Calculated properties

r2SCAN run on hexagonal close-packed Ti finished: atomic volume = 17.3 Å³/atom; vs experimental value: volume = 17.66 Å³/atom (diffraction)
HSE06 run on Cd2HgMgS4 (space group Pmm2, orthorhombic) finished: a-axis lattice constant = 4.135 Å, b = 8.241 Å, unit-cell parameter c = 5.835 Å, mass per unit volume = 4.826 g cm⁻³, mean nearest-neighbor separation = 2.502 Å
vdW-DF3-opt1 run on BS (space group Fmm2, orthorhombic) finished: calculated E_g^dir = 3.131 eV
ωB97X run on MgAg2SnSSe3 (space group Cm) finished: calculated E_g^dir = 5.487 eV
r2SCAN0 run on CsGeSbBr6 (space group P312, trigonal) finished: calculated band gap = 4.35 eV
HSE06 run on NiCu2 (space group Cmcm, orthorhombic), at the lattice parameters of TiCu2 finished: calculated band gap = 0.00 eV
HSE06 run on KAgAu2Se2 (space group C2/m, monoclinic) finished: calculated band gap = 1.90 eV
PBEsol run on IrRhPt10 (space group I4/mmm), +1.5% biaxial strain in the (001) plane finished: frequency of the lowest Γ-point optical mode (negative values denote imaginary frequencies) = 56.11 cm-1
MACE-MPA-0+D3(BJ) (machine-learned potential) run on InGa2TeSe2 (space group P3m1, trigonal) finished: bulk modulus B_0 = 29 GPa
MACE-MPA-0 (machine-learned potential) run on Ga6N2PAs3 (space group P3m1, trigonal) finished: frequency of the lowest Γ-point optical mode (negative values denote imaginary frequencies) = 39.07 cm-1
r2SCAN run on KSc2FeO6 (space group R-3, rhombohedral) finished: atomic volume = 12.8 Å³/atom
r2SCAN run on B2PSb (space group R3m, rhombohedral) (remark: without LO-TO splitting) finished: highest optical phonon frequency at Γ = 768 cm-1
r2SCAN+D3(BJ)-ATM run on YP5 (space group P21/m, monoclinic), [010] axis strained uniaxially by -0.8% finished: atomic volume = 20.1 Å³/atom
r2SCAN run on NaAg2ScCl6 (space group R-3, rhombohedral) finished: atomic volume = 23.9 Å³/atom
LDA run on In2P2S2TeSe5 (space group P1, triclinic) (remark: doubtful: it includes the strain energy of another functional's geometry) finished: formation energy = -0.21 eV atom⁻¹
PBEsol run on Mg3ZrTi2Pd6 (space group Immm) finished: density of states within about 0.4 eV of the Fermi energy = 0.781 states/eV per atom, maximum phonon frequency at Γ (simulation cell) = 301.4 cm-1, alloy formation enthalpy from the Fm-3m parent compounds MgZrPd2 and MgTiPd2 = 3.302 meV atom⁻¹
HSE06+D3(BJ) run on Hf3S3SeTe2 (space group P31m, trigonal), under +1.12% shear between [11-20] and [0001] finished: calculated band gap = 0.50 eV
r2SCAN run on Li2CdGeS3Se (space group Cm) finished: frequency of the lowest Γ-point optical mode (negative values denote imaginary frequencies) = 69.09 cm-1
r2SCAN run on Ba2Ni2In (space group R-3m) finished: formation energy = -0.16 eV atom⁻¹
BEEF-vdW run on Ti8FeRuPd2 (space group I4/mmm, tetragonal) finished: formation energy = -0.39 eV atom⁻¹
PET-OMat-S (machine-learned potential) run on GeSi3 (space group Cc), +3% uniaxial strain along [100] finished: atomic volume = 19.4 Å³/atom
rev-vdW-DF2 run on NbWRu6Si4 (space group I4/mmm, tetragonal), P = 4 GPa finished: calculated band gap = 0.00 eV
r2SCAN run on Pb3SnSe3Te (space group R3m), -1% biaxial strain in the (0001) plane finished: frequency of the lowest Γ-point optical mode (negative values denote imaginary frequencies) = 25.92 cm-1
PBEsol run on CoRh3As4 (space group Pm, monoclinic) finished: density of states within about 0.4 eV of the Fermi energy = 0.501 states/eV per atom, G_Hill = 71.55 GPa, Young's modulus (Voigt–Reuss–Hill average) = 189.6 GPa, maximum phonon frequency at Γ (simulation cell) = 289.0 cm-1, alloy formation enthalpy from the Pnma parent compounds RhAs and CoAs = 16.66 meV atom⁻¹, Poisson's ratio (Voigt–Reuss–Hill average) = 0.325
HSE06 run on Ca3Sn2PbTe6 (space group C2/m, monoclinic) finished: atomic volume = 32.8 Å³/atom
PET-OMat-S (machine-learned potential) run on Sc3Ga (space group I4/mmm, tetragonal) finished: atomic volume = 21.3 Å³/atom
r2SCAN+rVV10 run on V4N (space group Cmmm, orthorhombic) finished: formation energy = -0.67 eV atom⁻¹
HSE06 run on FePt2Ni (space group P4/mmm, tetragonal), [001] axis strained uniaxially by -2.25% finished: magnetic moment = 1.42 Bohr magnetons per atom
HSE06 run on Ag2SnF6 (space group P-31m), on the lattice of Na2SnF6 finished: calculated E_g^dir = 3.205 eV
HSE06 run on Ti2NbZn3 (space group P4/mmm, tetragonal) finished: density of states within about 0.2 eV of the Fermi energy = 0.656 states/eV per atom
PBEsol run on Zr2Al (space group I4/mcm), +4.5% uniaxial strain along [100] (remark: without LO-TO splitting) finished: highest optical phonon frequency at Γ = 395 cm-1
HSE06 run on PtSn (space group P213, cubic) finished: density of states within about 0.4 eV of the Fermi energy = 0.304 states/eV per atom